DFT results

Calculations on Mo3W [No. 2] with EAM (force field) yield a shear modulus (Hill average) of 132.1 GPa, a Young's modulus (Hill average) of 344.2 GPa, a highest zone-centre vibration of the computed cell of 283.3 cm⁻¹ and an energy relative to the P2/m order of 0.886 meV/atom.

Calculations on GaInPt [No. 216] with PET-OMAD-S (machine-learned potential) yield a shear modulus (Hill average) of 21.50 GPa, a Young's modulus (Hill average) of 60.40 GPa, an elastic constant C11 of 132.4 GPa, an elastic constant C12 of 91.72 GPa, an elastic constant C44 of 22.30 GPa and a Poisson's ratio (Hill average) of 0.404.

Calculations on B2 CoTi [No. 221] with EAM (force field) yield a shear modulus (Hill average) of 29.98 GPa, a Young's modulus (Hill average) of 83.46 GPa, an elastic constant C11 of 132.5 GPa, an elastic constant C12 of 127.2 GPa, an elastic constant C44 of 87.63 GPa and a Poisson's ratio (Hill average) of 0.392. Experimentally, CoTi (Pm-3m) has a shear modulus of 54 GPa, a Young's modulus of 143 GPa, a C11 of 203 GPa (rectangular parallelepiped resonance), a C12 of 129 GPa (rectangular parallelepiped resonance) and a C44 of 68 GPa (rectangular parallelepiped resonance).

With DFT (LDA), we obtain for BiSbSe3 [R3m] a shear modulus (Hill average) of 29.41 GPa, a Young's modulus (Hill average) of 73.11 GPa, an elastic constant C11 of 100.8 GPa, an elastic constant C12 of 28.10 GPa, an elastic constant C13 of 30.71 GPa and an elastic constant C33 of 58.57 GPa.

With PET-OMat-S (machine-learned potential), we obtain for Ti2GaAl [Cmmm] a shear modulus (Hill average) of 62.59 GPa, a Young's modulus (Hill average) of 157.5 GPa, a Poisson's ratio (Hill average) of 0.258, a longitudinal speed of sound in a polycrystal of 6.199 km/s, a transverse speed of sound in a polycrystal of 3.538 km/s and an elastic Debye temperature of 464.8 K.

Calculations on CsPt2Te3 [No. 166] with PET-OMat-S+D3(BJ) (machine-learned potential) yield a shear modulus (Hill average) of 13.14 GPa, a Young's modulus (Hill average) of 33.42 GPa, an elastic constant C11 of 65.97 GPa, an elastic constant C12 of 22.56 GPa, an elastic constant C13 of 14.32 GPa and an elastic constant C33 of 21.99 GPa.

Calculations on NbSi6TiV [No. 3] with SevenNet-l3i5 (machine-learned potential) yield a shear modulus (Hill average) of 63.40 GPa and a Young's modulus (Hill average) of 169.1 GPa.

Calculations on AlGaIn6P8 [No. 6] with GFN1-xTB (tight binding) yield a shear modulus (Hill average) of 26.87 GPa and a Young's modulus (Hill average) of 71.35 GPa.

With MACE-MPA-0 (machine-learned potential), we obtain for Co9MoTa2 [No. 160] a shear modulus (Hill average) of 108.6 GPa, a Young's modulus (Hill average) of 281.9 GPa, an elastic constant C11 of 395.6 GPa, an elastic constant C12 of 169.4 GPa, an elastic constant C13 of 138.6 GPa and an elastic constant C33 of 407.6 GPa.

With PET-OMat-S (machine-learned potential), we obtain for B3Ga2InN6 [No. 156] a shear modulus (Hill average) of 59.09 GPa, a Young's modulus (Hill average) of 162.2 GPa, an elastic constant C11 of 254.1 GPa, an elastic constant C12 of 220.5 GPa, an elastic constant C13 of 96.80 GPa and an elastic constant C33 of 604.4 GPa.

With DFT (PBEsol), we obtain for ClCsGeI2 [No. 123] a shear modulus (Hill average) of 13.92 GPa, a Young's modulus (Hill average) of 35.11 GPa, an elastic constant C11 of 54.78 GPa, an elastic constant C12 of 5.10 GPa and an elastic constant C13 of 11.23 GPa.

With PET-MAD-S 1.6 (machine-learned potential), we obtain for Hf3MoC4 [R-3m] a shear modulus (Hill average) of 169.1 GPa, a Young's modulus (Hill average) of 412.8 GPa, an elastic constant C11 of 479.5 GPa, an elastic constant C12 of 140.2 GPa, an elastic constant C13 of 140.4 GPa and an elastic constant C33 of 417.4 GPa.

With MACE-MPA-0 (machine-learned potential), we obtain for BaCuNiP2 [No. 119] a shear modulus (Hill average) of 35.79 GPa, a Young's modulus (Hill average) of 92.03 GPa, an elastic constant C11 of 148.5 GPa, an elastic constant C12 of 22.60 GPa, an elastic constant C13 of 53.03 GPa and an elastic constant C33 of 94.24 GPa.

With PET-OMat-S (machine-learned potential), we obtain for ZrCoP [F-43m] a shear modulus (Hill average) of 86.66 GPa, a Young's modulus (Hill average) of 222.2 GPa, an elastic constant C11 of 302.6 GPa, an elastic constant C12 of 103.7 GPa, an elastic constant C44 of 79.05 GPa and a Poisson's ratio (Hill average) of 0.282.

With PET-OMAD-S (machine-learned potential), we obtain for CdHgZn3Te5 [Cc] a shear modulus (Hill average) of 18.21 GPa, a Young's modulus (Hill average) of 48.09 GPa, a highest zone-centre vibration of the computed cell of 184.7 cm⁻¹, an energy relative to the Cm order with 33% unlike pairs of 0.111 meV/atom, a Poisson's ratio (Hill average) of 0.320 and a longitudinal speed of sound in a polycrystal of 3.317 km/s.

With PET-OMat-S (machine-learned potential), we obtain for In2Ga3AlN6 [P3m1] a shear modulus (Hill average) of 111.5 GPa, a Young's modulus (Hill average) of 279.7 GPa, an elastic constant C11 of 371.7 GPa, an elastic constant C12 of 123.6 GPa, an elastic constant C13 of 72.87 GPa and an elastic constant C33 of 427.9 GPa.

With PET-OMat-S (machine-learned potential), we obtain for N8Si5Zr [No. 82] (remark: doubtful: the cell is unstable against strain in DFT) a shear modulus (Hill average) of 67.70 GPa, a Young's modulus (Hill average) of 184.0 GPa, an elastic constant C11 of 269.3 GPa, an elastic constant C12 of 240.6 GPa, an elastic constant C13 of 170.7 GPa and an elastic constant C33 of 270.0 GPa.

Calculations on CCrNb [No. 156] with SevenNet-l3i5 (machine-learned potential) yield a shear modulus (Hill average) of 50.95 GPa, a Young's modulus (Hill average) of 141.5 GPa, an elastic constant C11 of 273.9 GPa, an elastic constant C12 of 155.2 GPa, an elastic constant C13 of 180.7 GPa and an elastic constant C33 of 342.3 GPa.

With PET-OMat-S (machine-learned potential), we obtain for Hf3WFe8 [P3m1] a shear modulus (Hill average) of 67.19 GPa, a Young's modulus (Hill average) of 170.5 GPa, an elastic constant C11 of 204.1 GPa, an elastic constant C12 of 66.11 GPa, an elastic constant C13 of 80.86 GPa and an elastic constant C33 of 252.6 GPa.

With DFT (PBEsol), we obtain for cubic CaMnO3 (2.5 GPa) a shear modulus (Hill average) of 110.9 GPa, a Young's modulus (Hill average) of 282.9 GPa, a largest spin moment on one atom of 2.431 μB, a Poisson's ratio (Hill average) of 0.275, a longitudinal speed of sound in a polycrystal of 8.707 km/s and a transverse speed of sound in a polycrystal of 4.850 km/s. In experiments on CaMnO3 (perovskite, Pnma) at ambient pressure, the ordered moment is 2.7 μB (for Mn, 97% of Mn as Mn4+).

Calculations on MgO5Zn4 [No. 160] with MACE-MPA-0+D3(BJ) (machine-learned potential) yield a shear modulus (Hill average) of 41.49 GPa, a Young's modulus (Hill average) of 113.0 GPa, an elastic constant C11 of 211.5 GPa, an elastic constant C12 of 107.1 GPa, an elastic constant C13 of 90.15 GPa and an elastic constant C33 of 222.7 GPa.

With DFT (PBE), we obtain for HgSSeZn [No. 160] a shear modulus (Hill average) of 20.37 GPa, a Young's modulus (Hill average) of 54.19 GPa, an elastic constant C11 of 83.56 GPa, an elastic constant C12 of 38.26 GPa and an elastic constant C13 of 34.79 GPa.

Calculations on HfSSe [No. 160] with r2SCAN+rVV10 yield a shear modulus (Hill average) of 21.87 GPa, a Young's modulus (Hill average) of 55.63 GPa, an elastic constant C11 of 149.9 GPa, an elastic constant C12 of 52.83 GPa and an elastic constant C13 of 7.22 GPa.

With EAM (force field), we obtain for Ti5W3 [No. 229] a shear modulus (Hill average) of 78.66 GPa, a Young's modulus (Hill average) of 208.4 GPa, an elastic constant C11 of 260.6 GPa, an elastic constant C12 of 167.1 GPa and an elastic constant C44 of 111.5 GPa.

Calculations on α-NaOH [Cmcm] with DFT (PBEsol) yield a shear modulus (Hill average) of 14.44 GPa, a Young's modulus (Hill average) of 37.29 GPa and an energy relative to the P21/m structure of -0.01 meV/atom.

Calculations on TiWRu2 [P4/mmm] with MACE-MPA-0 (machine-learned potential) yield a shear modulus (Hill average) of 122.4 GPa, a Young's modulus (Hill average) of 320.4 GPa, an elastic constant C11 of 436.9 GPa, an elastic constant C12 of 145.7 GPa, an elastic constant C13 of 219.4 GPa and an elastic constant C33 of 496.4 GPa.

With DFT (PBE), we obtain for In2GeSiO7 [Cm] a shear modulus (Hill average) of 50.22 GPa and a Young's modulus (Hill average) of 133.4 GPa.

Calculations on GeO8SiTi2 [No. 12] with rigid-ion Morse (force field) yield a shear modulus (Hill average) of 139.4 GPa, a Young's modulus (Hill average) of 354.6 GPa, a Poisson's ratio (Hill average) of 0.272, a longitudinal speed of sound in a polycrystal of 9.784 km/s, a transverse speed of sound in a polycrystal of 5.473 km/s and an elastic Debye temperature of 852.0 K.

Calculations on AlN4Sc2Y [No. 10] with DFT (PBE) yield a shear modulus (Hill average) of 125.8 GPa, a Young's modulus (Hill average) of 308.1 GPa, a Poisson's ratio (Hill average) of 0.225, a longitudinal speed of sound in a polycrystal of 8.746 km/s and a transverse speed of sound in a polycrystal of 5.211 km/s.

With SevenNet-0+D3(BJ) (machine-learned potential), we obtain for w-InN a shear modulus (Hill average) of 47.08 GPa, a Young's modulus (Hill average) of 124.8 GPa, an elastic constant C11 of 191.4 GPa, an elastic constant C12 of 98.20 GPa, an elastic constant C13 of 76.66 GPa and an elastic constant C33 of 189.9 GPa. Measurements on it find a C12 of 104 GPa (298 K). Measurements on InN (P63mc) find a C11 of 225 GPa (film, grazing-incidence inelastic x-ray scattering), a C13 of 108 GPa (film, grazing-incidence inelastic x-ray scattering) and a C33 of 265 GPa (film, grazing-incidence inelastic x-ray scattering).

Calculations on Nb3Mo5 [C2/m] with PET-MAD-S 1.6 (machine-learned potential) yield a shear modulus (Hill average) of 70.54 GPa and a Young's modulus (Hill average) of 183.8 GPa.

With PET-OMAD-S (machine-learned potential), we obtain for Ag3In3SbSn [No. 6] a shear modulus (Hill average) of 11.73 GPa, a Young's modulus (Hill average) of 32.99 GPa, a Poisson's ratio (Hill average) of 0.406, a longitudinal speed of sound in a polycrystal of 2.989 km/s, a transverse speed of sound in a polycrystal of 1.191 km/s and an elastic Debye temperature of 141.7 K.